Computed values

r²SCAN predicts that CsO3 [P21/m] has a largest atomic moment of 0.28 μB, a magnetisation of 0.00 T and a lead of parallel spins over the best other order of -3 meV per magnetic atom.
r²SCAN predicts that RbFeBr3 [No. 140] has a magnetic moment of 0.00 μB/atom.
r²SCAN+rVV10 predicts that Mg3CdSe4 [Amm2] has a density of 3.75 g/cm³ and a cohesive energy of 3.43 eV/atom.
In experiments on PdBi (P63/mmc), the volume is 22.04 Å³/atom (diffraction). r²SCAN predicts that PdBi [No. 141] has a volume of 21.6 Å³/atom.
GGA-PBE gives Nb4O3 [No. 221] a shear modulus of 65 GPa and a Young's modulus of 179 GPa.
HSE predicts that BaS2O7 [No. 1] has a formation energy of -1.88 eV/atom.
PBEsol against the same structure predicts that Li4SnS4 [I-4] (compare: structure) has an energy in PBEsol above the lower structure in its try's report of 46 meV per atom.
r²SCAN+rVV10 gives Rb4Mn7As6 [No. 5] a formation energy of -0.53 eV/atom.